Simulation summary

CrGa₂As₂ [Ibam, orthorhombic] by SevenNet-0 (machine-learned potential) → Hill-averaged shear modulus G_H 27.82 GPa, Hill Young's modulus E_H 75.20 GPa, Poisson's ratio from the Hill-averaged bulk and shear moduli 0.352, aggregate compressional wave velocity V_P 4.306 km s⁻¹, isotropic aggregate V_S 2.059 km s⁻¹, Debye temperature from elastic constants 266.7 K
Gd₂CoAl₄Pb₂ [I4/mmm, tetragonal] by MACE-MPA-0 (machine-learned potential) → Hill-averaged shear modulus G_H 45.63 GPa, Hill Young's modulus E_H 114.1 GPa, elastic modulus C11 137.5 GPa, elastic modulus C12 47.54 GPa, elastic modulus C13 38.50 GPa, elastic modulus C33 161.7 GPa
Pb₃SnMgTe₅ [R3m, rhombohedral] by MACE-MPA-0 (machine-learned potential) → Hill-averaged shear modulus G_H 20.31 GPa, Hill Young's modulus E_H 51.96 GPa, elastic modulus C11 62.36 GPa, elastic modulus C12 23.51 GPa, elastic modulus C13 30.11 GPa, elastic modulus C33 60.58 GPa
ErZrCo₂ [P4/mmm, tetragonal] by MACE-MPA-0 (machine-learned potential) → Hill-averaged shear modulus G_H 44.61 GPa, Hill Young's modulus E_H 117.7 GPa, elastic modulus C11 184.4 GPa, elastic modulus C12 71.61 GPa, elastic modulus C13 70.80 GPa, elastic modulus C33 180.8 GPa
C₁₂H₁₂Cl₄N₂Ni [P-1, triclinic] by rVV10 → Hill-averaged shear modulus G_H 6.40 GPa, Hill Young's modulus E_H 17.41 GPa, Poisson's ratio from the Hill-averaged bulk and shear moduli 0.361
YRu [Pm-3m] by PET-OMAD-S (machine-learned potential) → Hill-averaged shear modulus G_H 37.87 GPa, Hill Young's modulus E_H 102.0 GPa, elastic modulus C11 177.0 GPa, elastic modulus C12 78.23 GPa, elastic modulus C44 31.67 GPa, Poisson's ratio from the Hill-averaged bulk and shear moduli 0.347
coloradoite (HgTe) by r2SCAN+D3(BJ) → Hill-averaged shear modulus G_H 13.61 GPa, Hill Young's modulus E_H 36.87 GPa, elastic modulus C11 52.31 GPa, elastic modulus C12 37.34 GPa, elastic modulus C44 20.29 GPa, Poisson's ratio from the Hill-averaged bulk and shear moduli 0.355; vs experimental value: shear modulus = 14.7 GPa, Young's modulus = 39.4 GPa (290 K, Hill average from single-crystal stiffnesses), C11 = 54.8 GPa (zincblende, 290 K), C12 = 38.1 GPa (zincblende, 290 K), C44 = 20.4 GPa (single crystal, 290 K), Poisson's ratio = 0.35 (290 K, Hill average from single-crystal stiffnesses)
Ce₂Ir₃PdSi₄ [P-4m2, tetragonal] by SevenNet-0 (machine-learned potential) → Hill-averaged shear modulus G_H 31.43 GPa, Hill Young's modulus E_H 88.51 GPa, elastic modulus C11 191.7 GPa, elastic modulus C12 129.1 GPa, elastic modulus C13 146.1 GPa, elastic modulus C33 238.3 GPa